{"formula": "monoclinic gallium aluminum oxide Ga3AlO6", "sg": "No. 8", "xc": "GW (G0W0 from PBE)", "computed smallest direct gap [eV]": 4.455, "experiment": "Al0.5Ga1.5O3 (alloy, monoclinic beta, C2/m): band gap 5.15 eV (film, XPS energy loss onset)"}
{"formula": "Na2Pd3Ni3Ge4", "sg": "P6/mmm", "case": "+1% uniaxial strain along [0001], other dimensions held", "xc": "PBE", "mean distance to the nearest neighbour [Å]": 2.579, "shortest distance from Ge to its first shell of neighbours [Å]": 2.402, "longest distance from Ge to its first shell of neighbours [Å]": 2.573}
{"formula": "trigonal Mg3SbBi", "sg": "No. 156", "case": "+1.6% biaxial strain in the (0001) plane, other dimensions held", "xc": "PBEsol", "remark": "without LO-TO splitting", "highest zone-center phonon [cm⁻¹]": 232}
{"formula": "MgSc2GeO6", "sg": "P21/c", "xc": "PBEsol", "electron effective mass [electron masses]": 1.56}
{"formula": "cubic Li2AgSn intermetallic", "sg": "No. 225", "xc": "PET-OMat-S (machine-learned potential)", "bulk modulus [GPa]": 42}
{"formula": "tetragonal indium aluminum phosphide InAlP2", "sg": "No. 115", "case": "+2% uniaxial strain along [001]", "xc": "PBEsol", "energy relative to the unstrained cell [meV/atom]": 1.839, "uniaxial stress, positive in tension [GPa]": 1.391}
{"formula": "orthorhombic Ga2AlNP2", "sg": "No. 44", "case": "at 10 GPa", "xc": "HSE06@PBE", "computed band gap [eV]": 1.28}
{"formula": "ilmenite zinc metastannate", "xc": "PBE", "energy relative to the R3c structure [meV/atom]": 13.33}
{"formula": "ScTiO3", "sg": "R-3c", "xc": "PBE", "magnetic moment [μB per atom]": 0.20}
{"formula": "cubic Ba3GeS4", "sg": "No. 221", "xc": "MACE-MPA-0 (machine-learned potential)", "formation energy [eV per atom]": -1.49}
{"formula": "triclinic SbPF10", "sg": "No. 2", "case": "on the lattice of BiPF10", "xc": "PBE+D3(BJ)", "electron effective mass [electron masses]": 1.28}
{"formula": "orthorhombic magnesium hafnium titanium oxide MgHfTiO5", "sg": "No. 38", "xc": "SevenNet-0 (machine-learned potential)", "volume [Å³ per atom]": 12.6}